Co3NiSi8 (space group #65), neutral O_i center, 24-atom simulation cell by r2SCAN → N(E) within ~0.4 eV of EF 0.211 states/eV per atom
MAX-phase Ti2CGe, Si_C center, Si doping level: 12.5% by PBEsol → N(E) within ~0.4 eV of EF 0.409 states/eV per atom
PbSi2Ge3 (space group #44) by PBE → N(E) within ~0.4 eV of EF 0.096 states/eV per atom
PdPtGe2 (space group Pmc21) by LAK → N(E) within ~0.4 eV of EF 0.254 states/eV per atom
Ti4MoN5 (space group C2/m) by LDA → N(E) within ~0.4 eV of EF 0.414 states/eV per atom
Nb3Ir (space group Pm-3n), neutral Nb-on-Ir antisite, 32-atom cell by PBEsol → N(E) within ~0.4 eV of EF 0.786 states/eV per atom
ZrTiN2 (space group #12), Hf_Zr center (site 2 of 2), Hf doping level: 16.7% by LDA → N(E) within ~0.4 eV of EF 0.394 states/eV per atom
In (space group #229) by r2SCAN → N(E) within ~0.4 eV of EF 0.437 states/eV per atom
MoReS4 (space group #12) by PBE+D3(BJ) → N(E) within ~0.4 eV of EF 0.410 states/eV per atom
TiMo2SiC4 (space group #156), neutral Va_C center (site 6 of 8), 48-atom simulation cell by LDA → N(E) within ~0.4 eV of EF 0.498 states/eV per atom
C1b NiMnSb by LAK → N(E) within ~0.4 eV of EF 0.324 states/eV per atom, spin polarization near the Fermi level 49.07 %, max. atomic spin moment ms 4.022 μB [measured: ordered moment = 3.85 μB (half-Heusler, for Mn, spin moment only, XMCD sum rules)]
GaAlNAs (space group #156), neutral As_Ga center, 36-atom simulation cell by LDA → N(E) within ~0.4 eV of EF 0.098 states/eV per atom
L12 Pt3In, Ga_In center, 1-in-8 replacement by PBEsol → N(E) within ~0.4 eV of EF 0.651 states/eV per atom
HfSeTe (space group #156), neutral O_i center, 27-atom simulation cell by PBE → N(E) within ~0.4 eV of EF 0.174 states/eV per atom
TaWCN (space group #25), (001) biaxial strain ε∥ = -2%, ordered-cell indexing by PBEsol → N(E) within ~0.4 eV of EF 0.108 states/eV per atom
Hf4NbN5 (space group #166) by r2SCAN → N(E) within ~0.4 eV of EF 0.299 states/eV per atom
VSiC2 (space group #156), P_C center (next to 1 Si and 3 V), P doping level: 12.5% by PBE → N(E) within ~0.4 eV of EF 0.522 states/eV per atom, spin polarization near the Fermi level 0.16 %, net magnetic moment of the simulation cell (spin only) 0.510 μB, max. atomic spin moment ms 0.166 μB
TaC (space group Immm) by PBEsol → N(E) within ~0.4 eV of EF 0.311 states/eV per atom, intraband plasma frequency ωp (isotropic average) 8.315 eV, direction-averaged ρλ 6.912 10⁻¹⁶ Ω m² [measured: TaC (Fm-3m): plasma energy = 7.9 eV (fit to optical phase data)]
NbWMo2Se8 (space group #187), Bi_Se center (site 4 of 4), 1-in-24 replacement by LDA → N(E) within ~0.4 eV of EF 0.381 states/eV per atom
hexagonal TiB2 by rSCAN → N(E) within ~0.4 eV of EF 0.123 states/eV per atom
Ga3AsSb2 (space group P3m1), S substituting for Sb (site 1 of 2), under +3% of biaxial strain in the (0001) plane ({111} on the underlying cubic axes), 1 in 8 by LDA (remark: doubtful) → N(E) within ~0.4 eV of EF 0.122 states/eV per atom
cubic LuH2, neutral Va_Lu center, 24-atom simulation cell by vdW-DF-C09 → N(E) within ~0.4 eV of EF 0.181 states/eV per atom
PdIn (space group #166), Cd_In center, 1-in-16 replacement by WC (remark: doubtful) → N(E) within ~0.4 eV of EF 0.360 states/eV per atom
Ir2PtAl4 (space group #12) by PBE → N(E) within ~0.4 eV of EF 0.486 states/eV per atom
AlB2-type HfB2 (space group #191), vanadium atom occupying a Hf lattice site, 1-in-8 replacement by r2SCAN → N(E) within ~0.4 eV of EF 0.162 states/eV per atom
SrCaCu10 (space group P6/mmm), neutral Ca-on-Cu antisite (site 1 of 3), 36-atom cell by PBE → N(E) within ~0.4 eV of EF 0.415 states/eV per atom
SrAuSi3 (space group #107), Ag_Au center, 1-in-5 replacement by r2SCAN → N(E) within ~0.4 eV of EF 0.263 states/eV per atom
PtNi3Si4 (space group #26) by r2SCAN → N(E) within ~0.4 eV of EF 0.268 states/eV per atom
PdIn4 (space group #68) by WC → N(E) within ~0.4 eV of EF 0.489 states/eV per atom
Ba3N (space group P-31m) by PBE → N(E) within ~0.4 eV of EF 0.861 states/eV per atom
TiW4Ru5 (space group P4/mmm), Ta substituting for W (site 1 of 2), 25% Ta by PBEsol+SOC → N(E) within ~0.4 eV of EF 0.915 states/eV per atom
NbPt2Si3 (space group #26), Zn_Si center (next to 1 Nb, 5 Pt and 2 Si), 1-in-12 replacement by PBE → N(E) within ~0.4 eV of EF 0.395 states/eV per atom